Compound, Symmetry, Theory, Remark, Formation energy from the elements [eV per atom], experimental value
Ba2MgS3, "P-3m1, #164", DFT (r2SCAN), -, -2.1, -
zinc-blende CdS, "F-43m, #216", rev-vdW-DF2, -, -0.7, "formation enthalpy = -147.6 kJ/mol (powder, 298 K, oxide melt drop solution calorimetry)"
CoAu, P4/nmm, OFR2, doubtful: it includes the strain energy of another functional's geometry, 0.1, -
In2AlGaN3As, "Cm, #8", DFT (LDA), doubtful: it includes the strain energy of another functional's geometry, -0.3, -
ScNb2Mg, P4/mmm, optB86b-vdW, -, 0.2, -
Mg6IrCu2, "P-3m1, #164", hybrid DFT (HSE06), -, -0.1, -
SrAuLiSi2, "I-4m2, #119", PET-OMAD-S (machine-learned potential), -, -0.5, -
HfZrS3Te, P3m1, optB88-vdW, -, -1.6, -
Sn2PtSe6, "P-3m1, #164", rev-vdW-DF2, -, -0.3, -
Cs2PtF4Cl2, "I4/mmm, #139", PET-MAD-S 1.6+D3(BJ) (machine-learned potential), -, -2.1, -
NiPdIn4, "P4/mmm, #123", r2SCAN+rVV10, -, -0.3, -
Sc4IrAu, "P4/mmm, #123", DFT (r2SCAN), doubtful, -0.6, -
NiPS, "P3m1, #156", RPA@r2SCAN, -, -0.1, -
Tl2PtBr5F, "I4mm, #107", DFT (r2SCAN), -, -1.0, -
Mg3ZnO4, "R-3m, #166", RPA@r2SCAN, -, -2.7, -
LaNi2Si, "R-3m, #166", hybrid DFT (HSE06), doubtful: it includes the strain energy of another functional's geometry, -0.7, -
B5N2P2As, "R3m, #160", DFT (PBEsol), -, -0.1, -
AuGeP, R3m, hybrid DFT (HSE06), -, -0.1, -
Ti3Mo3Ge2Si, "P-62m, #189", SevenNet-0 (machine-learned potential), -, -0.6, -
MgZn5O6, "P-3m1, #164", DFT (LDA), doubtful: it includes the strain energy of another functional's geometry, -1.9, -
HfSnS4, "P-3m1, #164", PET-OMAD-S+D3(BJ) (machine-learned potential), -, -1.2, -
CdY3N, "Pmmm, #47", PET-OMat-S (machine-learned potential), -, -0.8, -
V3MoRu2, "P4/mmm, #123", r2SCAN+SOC, -, -0.3, -
SrYCd4, "I-4m2, #119", hybrid DFT (HSE06), -, -0.2, -